Simulation summary

orthorhombic Zr3AlN in Cmcm by r2SCAN => ΔH_f -1.10 eV atom⁻¹
tetragonal Ir3InGa2(001) in P4/mmm by r2SCAN => surface energy γ 1.35 J/m2
ilmenite-type LiNbO3 in R-3 by r2SCAN => volume 11.2 Å^3/atom; vs experiment: volume = 11.26 Å³/atom (diffraction)
orthorhombic ErBiO3 in Ibca by HSE06 (remark: 4f levels left out) => computed minimum direct energy gap 3.25 eV, computed E_g^SOC 2.97 eV
orthorhombic Fe3Pt4Ga(111) in Pmmm by r2SCAN => work function φ 4.72 eV
In2AlSb3 in I-4m2 by r²SCAN+rVV10 => bulk modulus B 50 GPa
orthorhombic Lu3Fe2Ge7 in Cmmm by r2SCAN => G-modulus 35 GPa, Young's modulus E 94 GPa
Ba2NbVO6 in I4/mmm by HSE06 => magnetic moment per atom 0.00 Bohr magnetons per atom
PdGeTe in Pca21 by r2SCAN => ΔH_f -0.31 eV atom⁻¹
rhombohedral Au2Cd3(01-18) in R-3m by r2SCAN => surface energy γ 0.64 J/m2
triclinic NaSb5O8 in P-1 by HSE06 => computed minimum direct energy gap 3.78 eV, D_calc 5.01 g/cc, decomposition energy (negative if stable) 2 meV/atom; vs experiment: density = 5.36 g/cm³
orthorhombic CuGeAsTe in Pca21 by HSE06 => computed minimum direct energy gap 0.37 eV
orthorhombic Y3ReC3 in Cmcm by r2SCAN => computed E_gap 0.00 eV
triclinic Tl4Mo5O17 in P-1 by r2SCAN => D_calc 6.10 g/cc, decomposition energy (negative if stable) 1 meV/atom, E_coh per atom 5.14 eV atom⁻¹
trigonal InSiTe3 in P-31m by HSE06 => computed E_gap 0.95 eV
monoclinic AgSn2As3 in Cc by r2SCAN => volume 27.8 Å^3/atom